Simulation summary

- Ti2NbVO8 [Immm], -0.8% biaxial strain in the (010) plane: DFT-PBE magnetic moment per atom 0.2 Bohr magnetons per atom
- NbNa₃O₈ [I4̄2m, No. 121]: HSE06@PBE computed band gap 5.1 eV
- α-HGaO₂ [Pnma, No. 62]: PET-OMAD-S+D3(BJ) (machine-learned potential) cell volume per atom 8 Å³/atom [experimental value: volume = 8.19 Å³/atom (diffraction)]
- Sn₄C₃Ge [P3m1, No. 156], 2 GPa: rev-vdW-DF2 mean density of states in a window of roughly ±0.2 eV centred on EF 0.236 states/eV per atom
- ZrHfBa₂N₄ [P4mm, No. 99]: DFT-PBEsol computed band gap 1.0 eV
- Al₄Zn₃Mg₃N₈ [C2, No. 5], uniaxial [010] strain of +3%: DFT-PBEsol (remark: doubtful) direction-averaged hole mass mh (harmonic mean) 1.197 m₀
- PtHfSe₄ [P2/m, No. 10]: DFT (LDA) (remark: doubtful: it includes the strain energy of another functional's geometry) ΔEf -0.8 eV atom⁻¹
- WHfO₅ [Pm, No. 6], under biaxial strain of +1.5% in the (100) plane: DFT-PBEsol distance from W to its farthest first-shell neighbor 2.054 angstrom, strain perpendicular to the (100) plane -0.809 %
- cadmium pyroborate [P1̄, No. 2]: DFT-PBE me* 0.43 m₀
- MoWGe₂Si₂ [Cm, No. 8]: DFT-PBEsol mean density of states in a window of roughly ±0.4 eV centred on EF 0.207 states/eV per atom
- 2H delafossite copper(I) gallium oxide, under biaxial strain of +1% in the (0001) plane: DFT (r2SCAN) cell volume per atom 11 Å³/atom [experimental value: unstrained CuGaO2 (R-3m): volume = 11.32 Å³/atom (diffraction)]
- AlInO₃ [Imma, No. 74]: LAK direction-averaged hole mass mh (harmonic mean) 1.580 m₀
- HfZrO4 [P21/c], -3% biaxial strain in the (001) plane: DFT-PBEsol distance from Zr to its farthest first-shell neighbor 2.101 angstrom, strain perpendicular to the (001) plane 2.537 %
- Ti₄CaSrBa₂O₁₂ [I4/mmm, No. 139]: DFT (LDA) unit-cell parameter a 5.493 angstrom, cell length c 15.51 angstrom, theoretical density 5.575 g/cm^3, mean nearest-neighbour distance 2.087 angstrom, minimum first-shell distance around Ti 1.892 angstrom, distance from Ti to its farthest first-shell neighbor 1.986 angstrom
- NiPtGeSi [P2₁/m, No. 11]: DFT-PBE mean density of states in a window of roughly ±0.2 eV centred on EF 0.372 states/eV per atom
- Be12Ta [I4/mmm], +4.5% biaxial strain in the (100) plane: DFT-PBEsol cell length c 4.388 angstrom, theoretical density 3.950 g/cm^3, mean nearest-neighbour distance 2.206 angstrom, minimum first-shell distance around Ta 2.537 angstrom, distance from Ta to its farthest first-shell neighbor 2.852 angstrom, strain perpendicular to the (100) plane -0.755 % [experimental value: unstrained Be12Ta (I4/mmm): density = 4.18 g/cm³ (given as specific gravity); unstrained Be12Ta (ThMn12 type, I4/mmm): a = 7.334, c = 4.267 Å]
- W₃NbSSe₇ [P3m1, No. 156], uniaxial [11̄00] strain of +2%: DFT (LDA) computed band gap 0.0 eV
- AuIn₂Ag [Cmmm, No. 65]: DFT (r2SCAN) (remark: doubtful: it includes the strain energy of another functional's geometry) ΔEf 0.0 eV atom⁻¹
- InScN2 [P3m1]: DFT-PBE (remark: without LO-TO splitting) ω_max(Γ) 548 cm^-1
- orthorhombic tridymite (silicon(IV) oxide) [C222₁, No. 20], uniaxial [100] strain of -0.8%: non-SCC DFTB (tight binding) strain energy 0.127 meV atom⁻¹, σ (uniaxial, tension positive) -0.365 GPa
- Ca6Mn2Sn7 [C2/m]: DFT-PBE unit-cell parameter a 14.62 angstrom, cell parameter along the b axis 4.761 angstrom, cell length c 12.04 angstrom, β angle of the conventional unit cell 93.10 deg
- Cr₃Zr₄N₇ [C2/m, No. 12], uniaxial [100] strain of -3%: r2SCAN+rVV10 computed band gap 0.0 eV
- HgCdSTe [P3m1, No. 156], under biaxial strain of -1% in the (0001) plane: DFT-PBEsol computed band gap 0.0 eV
- 2H-vanadium(IV) telluride: rev-vdW-DF2 electronic DOS g(EF) 0.368 states/eV per atom, spin polarization around the Fermi energy -49.15 %, largest atomic spin magnetic moment 0.867 Bohr magnetons
- lanthanum lutetium oxide [P3m1, No. 156], 16 GPa: PBE0@PBE computed Eg (direct) 7.267 eV [experimental value: LaLuO3 (perovskite, Pnma) at ambient pressure: optical gap = 5.6 eV]
- hafnium(IV) oxide [Pa3̄, No. 205]: DFT-PBEsol cell volume per atom 11 Å³/atom [experimental value: HfO2 (P21/c): volume = 11.53 Å³/atom (diffraction)]
- moly disulfide, atomically thin sheet, strained +2.4% along both in-plane axes: WC+SOC me* 0.37 m₀
- VGaCs₄As₄ [I222, No. 23], under biaxial strain of -1.2% in the (010) plane: DFT (LDA) mean density of states in a window of roughly ±0.2 eV centred on EF 0.232 states/eV per atom, largest atomic spin magnetic moment 0.125 Bohr magnetons
- CrMo₃S₄Se₄ [P3m1, No. 156], uniaxial [112̄0] strain of +1.6%: GFN1-xTB (tight binding) (remark: doubtful: it relaxed to a cell whose proportions differ from the given one's by over 8%) cell volume per atom 18 Å³/atom
- CuInSe2 [P-4m2]: PET-OMat-S (machine-learned potential) (remark: without LO-TO splitting) ω_max(Γ) 198 cm^-1 [experimental value: CuInSe2 (I-42d): highest zone-centre phonon = 212 cm⁻¹ (unpolarised far-infrared reflectivity)]
- lanarkite (Pb₂SO₅): DFT (r2SCAN) ΔEf -1.6 eV atom⁻¹ [experimental value: formation enthalpy = -1182 kJ/mol, or -1.531 eV/atom (lanarkite, 298 K)]
- AlGaLu₂S₅O [Cm, No. 8]: DFT-PBEsol (remark: without LO-TO splitting) ω_max(Γ) 548 cm^-1